First-principles data

ScGaN2O8 in P-4 | DFT-r2SCAN | average volume per atom: 12.0 Å³ per atom
SrHf7 in #25 | DFT-PBEsol | length of lattice vector a: 3.190 Å | lattice constant b: 10.25 Å | c: 5.657 Å | mass per unit volume: 12.00 g cm⁻³ | mean nearest-neighbour distance: 3.082 Å | shortest center-to-vertex distance in the Hf coordination polyhedron: 3.012 Å
SiGe5N8 in Pm, -0.8% biaxial strain in the (001) plane | SevenNet-l3i5+D3(BJ) (machine-learned potential) | strain energy: 1.558 meV/atom | mean in-plane stress σ_∥ (positive = tensile): -2.592 GPa
AgHgI2 in #156 | DFT-r2SCAN | average DOS within approximately ±0.2 eV of the Fermi level: 0.996 states/eV per atom | ⟨v_F⟩: 1.899 10⁵ m/s
LuTiNbAl in Pmm2, on the lattice of LuHfNbAl | DFT-PBE | average DOS within approximately ±0.2 eV of the Fermi level: 1.370 states/eV per atom | ⟨v_F⟩: 2.117 10⁵ m/s
Ga3AlN2As2 in Cm | DFT-r2SCAN | computed band-gap energy: 0.00 eV
In3ScO6 in #146, -2% isotropic strain within the (0001) plane | DFT-PBE | mean in-plane stress σ_∥ (positive = tensile): -6.204 GPa
delafossite silver aluminate in #166, uniaxial strain ∥ [0001]: -3.6% | PET-OMat-S (machine-learned potential) (remark: without LO-TO splitting) | highest phonon wavenumber at q = 0 (without LO–TO splitting): 720 cm⁻¹ [measured: unstrained AgAlO2 (3-layer polytype, R-3m): highest zone-centre phonon = 711 cm⁻¹ (powder, Raman)]
HfSSe, ultrathin sheet | DFT-PBE | wavenumber of the lowest-lying optical phonon at the Brillouin zone centre (negative if imaginary): 105.1 cm⁻¹
ThCr2Si2-type BaNi2As2 | DFT-PBE | average volume per atom: 20.5 Å³ per atom
B2NP in #156, uniaxial strain ∥ [0001]: +3% | GFN1-xTB (tight binding) | average volume per atom: 9.2 Å³ per atom
Hf3N2O3 in #63, uniaxial strain ∥ [001]: +1.5% | MACE-MPA-0 (machine-learned potential) | average volume per atom: 14.3 Å³ per atom
ordered InP0.25As0.75 in #8 | PW91 | E_f: -0.25 eV/atom
AuGaSTe in #69 | DFT-PBEsol | E_f: 0.06 eV/atom
ordered Zn0.5Cd0.5Sn2O3 in #8 | HSE06@PBE | computed band-gap energy: 1.60 eV
ordered In0.5Ga0.25Al0.25Sb in #156 | PBE+D3(BJ) (remark: doubtful: it includes the strain energy of another functional's geometry) | E_f: -0.03 eV/atom
H3AlO3 in #19, -2% isotropic strain within the (001) plane | DFT-PBE | length of lattice vector a: 5.014 Å | lattice constant b: 5.053 Å | c: 7.319 Å | mass per unit volume: 2.794 g cm⁻³ | mean nearest-neighbour distance: 1.126 Å | shortest center-to-vertex distance in the H coordination polyhedron: 0.989 Å [measured: H3AlO3 (P212121): a = 5.063 Å (neutron diffraction, on the paper's own axes); unstrained H3AlO3 (monoclinic, P21/c): density = 2.42 g/cm³ (298 K)]
CsHgAs3O6 in #146, +1% isotropic strain within the (0001) plane | HSE06@PBE | computed band-gap energy: 2.64 eV
Ge2InBiTe5 in #156 | rev-vdW-DF2 | E_f: -0.16 eV/atom
Al3GaAs4 in P-43m, -1.5% biaxial strain in the (111) plane | GFN1-xTB (tight binding) | average volume per atom: 21.8 Å³ per atom
Si3N2P2 in #6 | MACE-MPA-0 (machine-learned potential) (remark: without LO-TO splitting) | highest phonon wavenumber at q = 0 (without LO–TO splitting): 577 cm⁻¹
HfWTi2O8 in #8, uniaxial strain ∥ [010]: +4.5% | MACE-MPA-0 (machine-learned potential) | average volume per atom: 13.8 Å³ per atom
rutile (titanium dioxide) | DFT-PBEsol | hole eff. mass (directional harmonic avg.): 2.918 m0 [measured: TiO2 (anatase, I41/amd): hole mass = 0.8 m_e (298 K)]
nickel orthotellurate (Ni3TeO6) in #146, +2% isotropic strain within the (0001) plane | DFT-PBE | maximum atom-resolved spin moment: 1.587 μB [measured: unstrained Ni3TeO6 (R3): ordered moment = 2.03 μB (for Ni, neutron powder diffraction)]
VNbSe4 in P-6m2, -1.6% biaxial strain in the (0001) plane | vdW-DF-cx | average DOS within approximately ±0.2 eV of the Fermi level: 0.639 states/eV per atom | spin polarisation in the vicinity of the Fermi level: -12.23 % | maximum atom-resolved spin moment: 0.811 μB
vacancy-ordered double perovskite cesium tin(IV) chloride in #225 | GW (G0W0@PBE) | computed minimum vertical band gap: 5.256 eV [measured: optical gap = 4.53 eV (powder, diffuse reflectance)]
ordered Pb3Hg0.5Zn0.5Te4 in #10 | optB88-vdW | E_f: -0.36 eV/atom
Mg3Si in #176 | PET-OMat-S (machine-learned potential) | E_f: 0.01 eV/atom
trigonal lithium niobate, +0.75% isotropic strain within the (0001) plane | DFT-PBE | average volume per atom: 11.0 Å³ per atom [measured: unstrained LiNbO3 (R3c): volume = 10.63 Å³/atom (293 K, diffraction)]
zinc-blende AlAs in F-43m | PBE+D3(BJ) | average volume per atom: 22.8 Å³ per atom [measured: volume = 22.67 Å³/atom (diffraction)]
ordered Mo0.5W0.5O3 in #123, +0.5% isotropic strain within the (001) plane | DFT-r2SCAN | computed minimum vertical band gap: 0.493 eV
TiNbN2 in #141 | DFT-r2SCAN | average volume per atom: 10.2 Å³ per atom